vdW-DF-C09 predicts that MnP-type FeP in Pnma (+3% biaxial strain in the (010) plane) has a magnetic moment per atom of 0.00 μB per atom.

DFT (r2SCAN) predicts that Co5Pd in Cm (spins ferromagnetic) has a magnetic moment per atom of 1.57 μB per atom.

DFT (PBE) predicts that TiNbAl4 in F222, #22 has a magnetic moment per atom of 0.08 μB per atom.

PBE0 predicts that MnCl3 in P3_212, #153 (remark: not the ground state) has a magnetic moment per atom of 1.00 μB per atom.

DFT (PBEsol) gives FeCoPtNi in P4mm a magnetic moment per atom of 1.41 μB per atom. As measured, FeCoPtNi (alloy, Fm-3m) has a saturation moment per atom of 1.452 μB (50 K, isothermal magnetization).

vdW-DF predicts that Co3GeSi2 in Cmmm (+2% biaxial strain in the (010) plane) has a magnetic moment per atom of 0.29 μB per atom.

DFT (PBEsol) predicts that CrNbO4 in I-4m2, #119 has a magnetic moment per atom of 0.49 μB per atom.

DFT (PBE) gives Y3ZrFe14B6 in P6/mmm, #191 a magnetic moment per atom of 0.89 μB per atom.

DFT (PBE) predicts that L10 NiFe in P4/mmm (+1% biaxial strain in the (110) plane) has a magnetic moment per atom of 1.57 μB per atom. Experimentally, unstrained Fe0.5Ni0.5 (alloy, Fm-3m) has a saturation moment per atom of 1.69 μB (experimental value quoted from Swartzendruber et al.).

DFT-LDA gives VPtTe4 in P2/m, #10 (+1% biaxial strain in the (001) plane) a magnetic moment per atom of 0.26 μB per atom.

DFT (r2SCAN) gives ReSnS2Se2 in P3m1 a magnetic moment per atom of 0.37 μB per atom.

DFT-LDA predicts that Fe3Ni3Si2 in Pmmm, #47 (-1% biaxial strain in the (100) plane) has a magnetic moment per atom of 0.77 μB per atom.

DFT (r2SCAN) gives MnCoAl2 in P4/mmm, #123 (+2.4% biaxial strain in the (110) plane, other dimensions held) a magnetic moment per atom of 0.85 μB per atom.

DFT-LDA gives rutile VO2 in P42/mnm (spins alternating (001) planes) a magnetic moment per atom of 0.00 μB per atom.

PBE+U gives SrGdFe4O7 in P21 a magnetic moment per atom of 0.61 μB per atom.

DFT (PBEsol) gives Mn2CoNi in Pmmm, #47 (at 4 GPa) a magnetic moment per atom of 0.00 μB per atom.

DFT (PBE) gives CoAuAg2 in Pmm2 (spins ferromagnetic) a magnetic moment per atom of 0.42 μB per atom.

DFT (PBEsol) predicts that KTiPCl in R3m, #160 (-4.5% uniaxial strain along [0001]) has a magnetic moment per atom of 0.25 μB per atom.

DFT (PBE) gives cubic SrRuO3 in Pm-3m, #221 (at 2.5 GPa) (remark: doubtful) a magnetic moment per atom of 0.31 μB per atom. Measurements on SrRuO3 (Pnma) find a net moment of 0.324 μB/atom (roughly, extrapolated to 0 K, by SQUID magnetometry, on a single crystal).

DFT (PBEsol) predicts that Mn2CoAu in P4/mmm, #123 (+3.6% shear strain between [110] and [001]) (remark: not the ground state) has a magnetic moment per atom of 2.20 μB per atom.

DFT (PBE) predicts that ZrVN2 in Pmm2 has a magnetic moment per atom of 0.17 μB per atom.

WC predicts that FeB in Pnma, #62 has a magnetic moment per atom of 0.55 μB per atom. As measured, FeB (Pnma) has a saturation moment per atom of 0.56 μB (FeB type, bulk magnetic measurements).

DFT (PBEsol) predicts that rutile-type CrO2 (remark: not the ground state) has a magnetic moment per atom of 0.00 μB per atom. As measured, it has a saturation moment per atom of 0.677 μB.

DFT (PBEsol) gives a sheet of V2Se3Te (+2.4% biaxial strain in its plane) a magnetic moment per atom of 0.33 μB per atom.

DFT (PBEsol) predicts that FePt4Co3 in P-4m2, #115 (+0.75% biaxial strain in the (001) plane) has a magnetic moment per atom of 1.15 μB per atom.

DFT (PBEsol) gives Mn3O4 in Fdd2, #43 (-0.8% uniaxial strain along [001]) a magnetic moment per atom of 0.00 μB per atom. Measurements on unstrained Mn3O4 (spinel) find a saturation moment per atom of 0.264 μB.

DFT (PBEsol) gives TiVO4 in P-42_1m, #113 (+1.5% biaxial strain in the (100) plane) a magnetic moment per atom of 0.17 μB per atom.

DFT-LDA gives a two-dimensional crystal of ordered MnSe0.75Te0.25 a magnetic moment per atom of 0.67 μB per atom.

DFT (PBE) gives MnFe2Ge in R-3m, #166 (remark: doubtful) a magnetic moment per atom of 0.00 μB per atom. When MnFe2Ge (alloy, P63/mmc) is measured, the saturation moment per atom is 1.375 μB (saturation magnetization).

DFT (PBEsol) gives CoNi2TeO6 in R3, #146 (+4.5% shear strain between [11-20] and [0001]) a magnetic moment per atom of 0.30 μB per atom.

DFT (PBEsol) predicts that CrRuAs2 in Pmc2_1, #26 has a magnetic moment per atom of 0.58 μB per atom.

SCAN gives HfVO4 in Pc, #7 a magnetic moment per atom of 0.17 μB per atom.